DFT results

DFT (r2SCAN) gives Heusler MnCo2Si (Fm-3m) ((001) in-plane biaxial strain of -1%) (remark: without LO-TO splitting) a highest optical phonon frequency at Γ of 334 1/cm.

SevenNet-l3i5 (machine-learned potential) predicts that Ni3InSn2 (P6/mmm) (remark: without LO-TO splitting) has a highest optical phonon frequency at Γ of 229 1/cm.

DFT (PBEsol) gives CsKCd2SPo2 (Cm) ((001) in-plane biaxial strain of +2.4%) (remark: without LO-TO splitting) a highest optical phonon frequency at Γ of 300 1/cm.

DFT (PBEsol) predicts that SrMgS2O8 (P-3m1) (remark: without LO-TO splitting) has a highest optical phonon frequency at Γ of 1160 1/cm.

DFT (r2SCAN) gives ordered BeTe0.75Se0.25 (Amm2) ((010) in-plane biaxial strain of +2%) (remark: without LO-TO splitting) a highest optical phonon frequency at Γ of 506 1/cm.

hybrid DFT (HSE06) predicts that NbWAl (Cmcm) (remark: without LO-TO splitting) has a highest optical phonon frequency at Γ of 341 1/cm.

In experiments on Cu2CdSnTe4 (I-42m), the highest zone-centre phonon is 196 cm⁻¹ (powder, Raman). PET-MAD-S 1.6 (machine-learned potential) gives stannite-type Cu2CdSnTe4 (remark: without LO-TO splitting) a highest optical phonon frequency at Γ of 181 1/cm.

hybrid DFT (HSE06) predicts that In2Al2NP3 (P3m1) (remark: without LO-TO splitting) has a highest optical phonon frequency at Γ of 541 1/cm.

DFT (PBEsol) gives KBr2 (C2/m) ((100) in-plane biaxial strain of +3%) (remark: without LO-TO splitting) a highest optical phonon frequency at Γ of 210 1/cm.

DFT (LDA) gives CaBi2 (Cmcm) (remark: without LO-TO splitting) a highest optical phonon frequency at Γ of 176 1/cm.

DFT (r2SCAN) predicts that Y2IrSi (Amm2) (-2% [001] uniaxial strain) (remark: without LO-TO splitting) has a highest optical phonon frequency at Γ of 327 1/cm.

hybrid DFT (HSE06) predicts that BeCu2SiTe4 (I-42m) (remark: without LO-TO splitting) has a highest optical phonon frequency at Γ of 471 1/cm.

DFT (LDA) predicts that D022 TaNi3 (I4/mmm) ((001) in-plane biaxial strain of -3.6%) (remark: without LO-TO splitting) has a highest optical phonon frequency at Γ of 300 1/cm.

optB88-vdW predicts that CaMg5As4 (P-3m1) (remark: without LO-TO splitting) has a highest optical phonon frequency at Γ of 302 1/cm.

DFT (r2SCAN) gives rock-salt zirconium nitride (Fm-3m) ((111) in-plane biaxial strain of -2.4%, no out-of-plane cell relaxation) (remark: without LO-TO splitting) a highest optical phonon frequency at Γ of 535 1/cm.

DFT (PBEsol) gives VAu4 (I4/mmm) (-1.5% biaxial strain in the (001) plane) (remark: without LO-TO splitting) a highest optical phonon frequency at Γ of 250 1/cm.

r²SCAN+D3(BJ) gives WMo2S2Se4 (Cm) (+2.4% [010] uniaxial strain) (remark: without LO-TO splitting) a highest optical phonon frequency at Γ of 407 1/cm.

hybrid DFT (HSE06) predicts that RaMgSbH (P3m1) (remark: without LO-TO splitting) has a highest optical phonon frequency at Γ of 1037 1/cm.

DFT (LDA) predicts that Cs2PdH6 (Fm-3m) (remark: without LO-TO splitting) has a highest optical phonon frequency at Γ of 1970 1/cm.

PET-MAD-S 1.6 (machine-learned potential) gives MgTaPt2 (P4/mmm) (remark: without LO-TO splitting) a highest optical phonon frequency at Γ of 289 1/cm.

DFT (r2SCAN) predicts that VPt (P4/mmm) (+2% uniaxial strain along [001]) (remark: without LO-TO splitting) has a highest optical phonon frequency at Γ of 215 1/cm.

DFT (PBEsol) gives La2TlTe (Cmcm) (remark: without LO-TO splitting) a highest optical phonon frequency at Γ of 148 1/cm.

DFT (PBEsol) predicts that AgCuCdSiSe4 (I-4) (+1.2% [110] uniaxial strain) (remark: without LO-TO splitting) has a highest optical phonon frequency at Γ of 391 1/cm.

DFT (PBEsol) gives BeGaAlSe4 (I-4) (remark: without LO-TO splitting) a highest optical phonon frequency at Γ of 491 1/cm.